First-principles data

formula & space group & case & theory & remark & result & experiment \\
\hline
monoclinic Sr$_4$HfPbO$_8$ & P2/m & applied [001]–[010] shear of +4.5% & evGW0@PBEsol & - & calculated band gap 3.3 eV & - \\
monoclinic InBr$_2$Cl & C2 & - & r2SCAN+D3(BJ) & - & formation energy -1.3 eV per atom & - \\
orthorhombic VMo & Imma & - & r2SCAN+SOC & - & density of states within about 0.2 eV of the Fermi level 0.704 states/eV per atom; mean Fermi velocity 5.038 10⁵ m/s & - \\
orthorhombic BaZn$_2$SnGe & Imm2 & - & r²SCAN & - & density of states within about 0.2 eV of the Fermi level 0.226 states/eV per atom; Drude plasma energy (mean over directions) 3.269 eV; resistivity times mean free path, ρλ (mean over directions) 31.48 10⁻¹⁶ Ω m² & - \\
orthorhombic V$_4$C$_3$O & Cmmm & - & GFN1-xTB (tight binding) & without LO-TO splitting & highest zone-center phonon 512 cm⁻¹ & - \\
tetragonal NbRh$_2$Al & P4/mmm & - & PET-MAD-S 1.6 (machine-learned potential) & - & formation energy -0.8 eV per atom & - \\
Hf3In & Pm-3n & - & PET-OMAD-S (machine-learned potential) & without LO-TO splitting & highest zone-center phonon 185 cm⁻¹ & - \\
L12 TaRh3 & Pm-3m & +1.2% uniaxial strain along [001] & LDA & - & volume 14 Å³ per atom & unstrained TaRh3 (Pm-3m): volume = 14.38 Å³/atom (diffraction) \\
rhombohedral Cu$_2$SnSb & R3m & with the lattice vectors of Au$_2$SnSb & r²SCAN & doubtful: a control may not isolate what it is meant to, or may not be quite as described & resistivity times mean free path, ρλ (in the basal plane) 12.37 10⁻¹⁶ Ω m²; resistivity times mean free path, ρλ (along c) 27.23 10⁻¹⁶ Ω m² & - \\
hexagonal VIrCo & P6$_3$/mmc & biaxial ε$_∥$ = -0.75%, (0001) plane & GGA-PBEsol & without LO-TO splitting & highest zone-center phonon 318 cm⁻¹ & - \\
orthorhombic Nb$_3$V$_2$Cr & Cmmm & +3.6% biaxial (001) strain at constant perpendicular cell length & vdW-DF3-opt2 & - & density of states within about 0.2 eV of the Fermi level 1.554 states/eV per atom & - \\
Ag2HgGeS3Te & Cm & +1.5% biaxial strain in the (001) plane & SevenNet-0 (machine-learned potential) & - & energy relative to the unstrained cell 0.992 meV/atom; mean in-plane stress, positive in tension 0.409 GPa & - \\
AuCu3In2 & Amm2 & - & LDA & - & density of states within about 0.2 eV of the Fermi level 0.234 states/eV per atom & - \\
L12 NbRh$_3$ & - & biaxial ε$_∥$ = -3%, (111) plane & LDA & - & density of states within about 0.2 eV of the Fermi level 0.522 states/eV per atom; mean Fermi velocity 5.627 10⁵ m/s; energy relative to the unstrained cell 57.35 meV/atom; mean in-plane stress, positive in tension -23.27 GPa & - \\
MgScCu & P-62m & - & HSE06 & doubtful: it includes the strain energy of another functional's geometry & formation energy -0.2 eV per atom & - \\
orthorhombic MoTa$_2$W$_3$ & Cmm2 & - & WC & - & density of states within about 0.2 eV of the Fermi level 0.520 states/eV per atom & - \\
Pt2B & P4/mmm & - & MS-B86bl & - & volume 13 Å³ per atom & - \\
Cd5ZnS6 & P3m1 & - & B3LYP+SOC & - & calculated band gap 2.4 eV & - \\
monoclinic Zr$_4$CB$_3$ & P2/m & - & r2SCAN+SOC & - & calculated band gap 0.0 eV & - \\
SnSi2C3 & Imm2 & - & RPA@r2SCAN & - & energy of mixing from SiC and SnC in the F-43m structure 50.96 meV/atom & - \\
tetragonal LiAgGa$_2$Te$_4$ & I$\bar{4}$2m & - & HSE06 & - & calculated smallest direct gap 1.087 eV & - \\
monoclinic Rb$_3$KI$_8$ & Cm & - & HSE06 & doubtful & hole mass (harmonic mean over directions) 0.235 m_e & - \\
CsBiSTe & R3m & - & PET-OMat-S+D3(BJ) (machine-learned potential) & - & formation energy -0.7 eV per atom & - \\
orthorhombic InGa$_5$PSb$_5$ & Pmm2 & - & HSE06 & doubtful: it includes the strain energy of another functional's geometry & formation energy -0.2 eV per atom & - \\
monoclinic CaZn$_3$W$_4$O$_{16}$ & P2 & - & GGA-PBEsol & doubtful: two programs disagree under PBEsol & electron effective mass 2.05 electron masses & - \\
rhombohedral AcScF$_6$ & R$\bar{3}$m & under 8 GPa & optB86b-vdW & - & volume 13 Å³ per atom & - \\
hexagonal PdInSn & P6$_3$mc & - & r2SCAN+rVV10 & - & calculated band gap 0.0 eV & - \\
Pt3Au2 & R-3m & +1.5% shear strain between [11-20] and [0001] & r²SCAN & - & density of states within about 0.2 eV of the Fermi level 0.928 states/eV per atom; energy relative to the unstrained cell 0.276 meV/atom; shear stress 0.383 GPa & - \\
HfPt7 & Fm-3m & - & LDA & - & volume 15 Å³ per atom & - \\
monoclinic ScGaBi$_2$S$_6$ & Pm & - & HSE06 & - & volume 25 Å³ per atom & - \\
tetragonal K$_2$SrSnTe$_4$ & I$\bar{4}$2m & [100] axis strained uniaxially by -0.75% & r²SCAN & - & lattice constant c 8.085 Å; density 4.463 g/cm³; mean distance to the nearest neighbour 3.034 Å; shortest distance from K to its first shell of neighbours 3.519 Å; longest distance from K to its first shell of neighbours 4.295 Å; mean transverse strain 0.113 % & - \\
ZrTiS6 & Pm & - & r2SCAN+D3(BJ) & - & lattice constant a 5.066 Å; lattice constant b 3.518 Å; lattice constant c 8.893 Å; density 3.500 g/cm³; mean distance to the nearest neighbour 2.290 Å; β of the conventional cell 97.25 ° & - \\